Q: What does MACE-MPA-0 (machine-learned potential) give for Mg4IrPdGe2 (space group P-6m2)?
A: The G_Hill is 43.89 GPa, the Young's modulus E in the Hill approximation is 112.6 GPa, the elastic modulus C11 is 162.3 GPa, the elastic modulus C12 is 92.51 GPa, the elastic modulus C13 is 34.19 GPa and the elastic modulus C33 is 144.1 GPa.

Task: estimate the PBEsol result for Cs2AgRhF6 (space group Fm-3m).
Answer: G_Hill 16.36 GPa, Young's modulus E in the Hill approximation 44.42 GPa, elastic modulus C11 74.14 GPa, elastic modulus C12 41.07 GPa and elastic modulus C44 16.24 GPa

Task: estimate the SevenNet-l3i5 (machine-learned potential) result for Ta2WMoP4 (space group P-6m2).
Answer: G_Hill 104.7 GPa, Young's modulus E in the Hill approximation 275.3 GPa, elastic modulus C11 315.3 GPa, elastic modulus C12 162.0 GPa, elastic modulus C13 215.8 GPa and elastic modulus C33 513.2 GPa

Q: What does PET-OMAD-S (machine-learned potential) give for SiO2 (space group C222_1) (6 GPa)?
A: The G_Hill is 22.88 GPa, the Young's modulus E in the Hill approximation is 59.19 GPa, the VRH Poisson's ratio is 0.293, the vL (polycrystal) is 5.404 km s⁻¹, the transverse elastic wave velocity in the polycrystal is 2.921 km s⁻¹ and the Debye temperature derived from elastic moduli is 419.3 K.
Measurements on SiO2 (P3221) find a longitudinal speed of sound of 6.02 km/s (from the elastic constants, on a single crystal). Measurements on SiO2 (amorphous) at ambient pressure find a Young's modulus of 70 GPa (293 K) and a Poisson's ratio of 0.17 (glass). Measurements on SiO2 (amorphous, fused quartz) at ambient pressure find a shear modulus of 31.2 GPa (298 K). Measurements on SiO2 (amorphous, fused silica) at ambient pressure find a transverse speed of sound of 3763 m/s. Measurements on SiO2 (phase not stated) at ambient pressure find a Debye temperature of 586 K (single crystal).